Computed values

Measurements on Na3P (P63/mmc) find a bulk modulus of 26.5 GPa (hexagonal Na3As-type, powder, 300 K, XRD pressure-volume data). When hexagonal Na3P [P63/mmc] is calculated with r²SCAN, the pressure coefficient of the band gap dE_g/dP is 110 meV/GPa, the computed hydrostatic deformation potential of the gap (dE_g/dlnV) is -3.01 eV, the computed volume deformation potential of the minimum direct band gap is -3.01 eV and the bulk modulus (K) is 27.3 GPa.
When K4ZnBi2 intermetallic [C2221] is calculated with r2SCAN+rVV10, the pressure coefficient of the band gap dE_g/dP is 137 meV/GPa, the computed hydrostatic deformation potential of the gap (dE_g/dlnV) is -1.88 eV, the computed volume deformation potential of the minimum direct band gap is -1.97 eV and the bulk modulus (K) is 13.7 GPa.
When TeS [P1] is calculated with r2SCAN+rVV10, the pressure coefficient of the band gap dE_g/dP is -95.1 meV/GPa, the computed hydrostatic deformation potential of the gap (dE_g/dlnV) is 1.56 eV, the computed volume deformation potential of the minimum direct band gap is 0.35 eV and the bulk modulus (K) is 16.4 GPa.
We ran r²SCAN on CuSn(BO3)2 [P-1] and found that its pressure coefficient of the band gap dE_g/dP is -25.2 meV/GPa, its computed hydrostatic deformation potential of the gap (dE_g/dlnV) is 3.36 eV, its computed volume deformation potential of the minimum direct band gap is 3.38 eV, its logarithmic volume derivative of the magnetic moment is 0.07 and its bulk modulus (K) is 133 GPa.
We ran r²SCAN on barium orthotellurate [R-3] and found that its pressure coefficient of the band gap dE_g/dP is 67.9 meV/GPa, its computed hydrostatic deformation potential of the gap (dE_g/dlnV) is -5.63 eV, its computed volume deformation potential of the minimum direct band gap is -6.07 eV and its bulk modulus (K) is 83.0 GPa.
When the strontium indium tungsten oxide Sr2InWO6 [P21/c] is calculated with r2SCAN+U, the pressure coefficient of the band gap dE_g/dP is -8.3 meV/GPa, the computed hydrostatic deformation potential of the gap (dE_g/dlnV) is 1.31 eV, the computed volume deformation potential of the minimum direct band gap is 1.31 eV, the logarithmic volume derivative of the magnetic moment is 0.20 and the bulk modulus (K) is 158 GPa.
We ran r²SCAN on CaCl2 [Pbca] and found that its pressure coefficient of the band gap dE_g/dP is 9.7 meV/GPa, its computed hydrostatic deformation potential of the gap (dE_g/dlnV) is -0.35 eV, its computed volume deformation potential of the minimum direct band gap is 0.19 eV and its bulk modulus (K) is 35.9 GPa.
We ran r2SCAN+rVV10 on C5H12CdCl3N [Cc] and found that its pressure coefficient of the band gap dE_g/dP is 72.7 meV/GPa, its computed hydrostatic deformation potential of the gap (dE_g/dlnV) is -1.26 eV, its computed volume deformation potential of the minimum direct band gap is -1.26 eV and its bulk modulus (K) is 17.3 GPa.
Measurements on Fe4Bi2O9 (Pbam) find a bulk modulus of 74 GPa (X-ray diffraction in a diamond anvil cell). When mullite-type Fe4Bi2O9 is calculated with r2SCAN+U, the pressure coefficient of the band gap dE_g/dP is -10.5 meV/GPa, the computed hydrostatic deformation potential of the gap (dE_g/dlnV) is 0.91 eV, the computed volume deformation potential of the minimum direct band gap is 0.78 eV, the logarithmic volume derivative of the magnetic moment is 0.06 and the bulk modulus (K) is 87.0 GPa.
When InBa2O3Br [P4/nmm] is calculated with r²SCAN, the pressure coefficient of the band gap dE_g/dP is 58.5 meV/GPa, the computed hydrostatic deformation potential of the gap (dE_g/dlnV) is -2.93 eV and the bulk modulus (K) is 50.1 GPa.
We ran r2SCAN+rVV10 on the calcium hafnium chloride CaHfCl6 [P-31c] and found that its pressure coefficient of the band gap dE_g/dP is -165 meV/GPa, its computed hydrostatic deformation potential of the gap (dE_g/dlnV) is 2.21 eV, its computed volume deformation potential of the minimum direct band gap is 1.52 eV and its bulk modulus (K) is 13.4 GPa.
When Cd3Hg2SeS4 [I-4m2] is calculated with r2SCAN+rVV10, the pressure coefficient of the band gap dE_g/dP is 27.8 meV/GPa, the computed hydrostatic deformation potential of the gap (dE_g/dlnV) is -1.69 eV, the computed volume deformation potential of the minimum direct band gap is -1.69 eV and the bulk modulus (K) is 60.8 GPa.
When Ba4PbO5 [I4] is calculated with r²SCAN, the pressure coefficient of the band gap dE_g/dP is -33.0 meV/GPa, the computed hydrostatic deformation potential of the gap (dE_g/dlnV) is 2.27 eV, the computed volume deformation potential of the minimum direct band gap is 1.32 eV and the bulk modulus (K) is 68.7 GPa.
When C4H8N2OS [P21/c] is calculated with r2SCAN+rVV10, the pressure coefficient of the band gap dE_g/dP is -80.9 meV/GPa, the computed hydrostatic deformation potential of the gap (dE_g/dlnV) is 1.04 eV, the computed volume deformation potential of the minimum direct band gap is 0.86 eV and the bulk modulus (K) is 12.9 GPa.
When La6TeO12 [R-3] is calculated with r²SCAN, the pressure coefficient of the band gap dE_g/dP is 21.9 meV/GPa, the computed hydrostatic deformation potential of the gap (dE_g/dlnV) is -2.83 eV, the computed volume deformation potential of the minimum direct band gap is -2.60 eV and the bulk modulus (K) is 130 GPa.
When C4H4AgF4N2NbO [Cmce] is calculated with r2SCAN+rVV10, the pressure coefficient of the band gap dE_g/dP is -118 meV/GPa, the computed hydrostatic deformation potential of the gap (dE_g/dlnV) is 3.27 eV, the computed volume deformation potential of the minimum direct band gap is 3.27 eV and the bulk modulus (K) is 27.7 GPa.
We ran r²SCAN on ZnCaGe2N4 [I-4] and found that its pressure coefficient of the band gap dE_g/dP is 36.4 meV/GPa, its computed hydrostatic deformation potential of the gap (dE_g/dlnV) is -4.79 eV, its computed volume deformation potential of the minimum direct band gap is -3.29 eV and its bulk modulus (K) is 131 GPa.
When calcium zinc oxysulfide [Cmc21] is calculated with r²SCAN, the pressure coefficient of the band gap dE_g/dP is 55.5 meV/GPa, the computed hydrostatic deformation potential of the gap (dE_g/dlnV) is -4.30 eV, the computed volume deformation potential of the minimum direct band gap is -4.30 eV and the bulk modulus (K) is 77.5 GPa.
When barium chlorate [Fdd2] is calculated with r²SCAN, the pressure coefficient of the band gap dE_g/dP is -3.7 meV/GPa, the computed hydrostatic deformation potential of the gap (dE_g/dlnV) is 0.12 eV, the computed volume deformation potential of the minimum direct band gap is 0.43 eV and the bulk modulus (K) is 31.6 GPa.
When ZrMgTeO6 [P-31c] is calculated with r²SCAN, the pressure coefficient of the band gap dE_g/dP is 34.6 meV/GPa, the computed hydrostatic deformation potential of the gap (dE_g/dlnV) is -3.87 eV and the bulk modulus (K) is 112 GPa.
In the lab, Rb2SnBr6 (Fm-3m) shows a bulk modulus of 13.3 GPa (Brillouin scattering / ultrasonics). We ran r2SCAN+rVV10 on vacancy-ordered double perovskite rubidium hexabromostannate(IV) and found that its pressure coefficient of the band gap dE_g/dP is -128 meV/GPa, its computed hydrostatic deformation potential of the gap (dE_g/dlnV) is 2.18 eV, its computed volume deformation potential of the minimum direct band gap is 2.18 eV and its bulk modulus (K) is 17.0 GPa.
We ran r2SCAN+U on Nd4V5Si4O22 [P-1] (remark: 4f levels left out; 4f moments left out) and found that its pressure coefficient of the band gap dE_g/dP is -15.0 meV/GPa, its computed hydrostatic deformation potential of the gap (dE_g/dlnV) is 2.50 eV, its computed volume deformation potential of the minimum direct band gap is 1.53 eV, its logarithmic volume derivative of the magnetic moment is 0.09 and its bulk modulus (K) is 166 GPa.
When the barium tin sulfide BaSn2S3 [C2/c] is calculated with r2SCAN+rVV10, the pressure coefficient of the band gap dE_g/dP is -140 meV/GPa, the computed hydrostatic deformation potential of the gap (dE_g/dlnV) is 2.99 eV, the computed volume deformation potential of the minimum direct band gap is 3.32 eV and the bulk modulus (K) is 21.4 GPa.
We ran r2SCAN+rVV10 on yttrium oxide chloride [R-3m] and found that its pressure coefficient of the band gap dE_g/dP is -29.1 meV/GPa, its computed hydrostatic deformation potential of the gap (dE_g/dlnV) is 0.98 eV, its computed volume deformation potential of the minimum direct band gap is -0.68 eV and its bulk modulus (K) is 33.8 GPa.